Simulation summary

In experiments on Al0.5Ga1.5O3 (alloy, monoclinic beta, C2/m), the band gap is 5.15 eV (film, XPS energy loss onset). With r2SCAN's bands with HSE06's correction to the gap (with spin-orbit coupling), we obtain for Ga3AlO6 (space group Cm) (temperature: 300, carriers: electrons, doping: 19) a calculated SOC-corrected band gap of 4.56 eV. With hybrid DFT (HSE06), we obtain for Ba3CdTi4O12 (space group Im-3m) a calculated SOC-corrected band gap of 3.30 eV, a density of 6.16 g/cc and an energy relative to competing phases of 68 meV/atom. Calculations on gallium monoxide (space group Pbca) (temperature: 300, bands: hse06, carriers: electrons, doping: 19) with derived from HSE06 and from r2SCAN's bands fitted to HSE06's (with spin-orbit coupling) yield a calculated SOC-corrected band gap of 3.11 eV. With hybrid DFT (HSE06), we obtain for Ba8In8O19 (space group Cm) a calculated SOC-corrected band gap of 2.51 eV. Calculations on La13Bi11O24Se12 (space group Amm2) with hybrid DFT (HSE06) yield a calculated SOC-corrected band gap of 2.54 eV. Calculations on Ca4ZrTi3Si4O20 (space group P-1) with PBE0 yield a calculated SOC-corrected band gap of 5.69 eV and a density of 3.64 g/cc.